First-principles data

formula, symmetry, system, method, remark, net magnetization [μB per atom], measured
Mn5Al6, Immm, -, HSE12s, doubtful: it relaxed to a cell whose proportions differ from the given one's by over 8%, 1.75, -
SrLaFe2O5, P4/mmm, -, DFT (r2SCAN), -, 0.97, -
full-Heusler MnCo2Al, -, +0.75% (001) biaxial strain, PBEsol+SOC, -, 1.00, "unstrained MnCo2Al (Fm-3m): saturation moment per atom = 0.99 μB (polycrystal, 5 K, SQUID magnetometry)"
PuRhGa, P-62m, -, DFT-PBEsol, not the ground state, 1.67, -
SrLaVO4, Cmcm, -, OFR2, -, 0.29, -
BaFeIrO6, P312, external pressure of 1.5 GPa, DFT-PBEsol, -, 0.12, -
ScMnGe, Pnma, -, vdW-DF-cx, -, 0.00, -
MnIrCoAl, P4/nmm, +1.6% uniaxial strain along [001], hybrid DFT (HSE06), -, 1.30, -
Ti2Cd, P63/mmc, -, MS1, -, 0.71, -
Ba2FeTaO6, P4/mmm, -0.8% (001) biaxial strain, DFT-PBEsol, not the ground state, 0.39, -
Ni2Cu3Ag3Al2, Pm, -, TM, -, 0.07, -
Cs2CrClBr5, I4mm, ferromagnetic (001) planes stacked antiferromagnetically, AM05, -, 0.00, -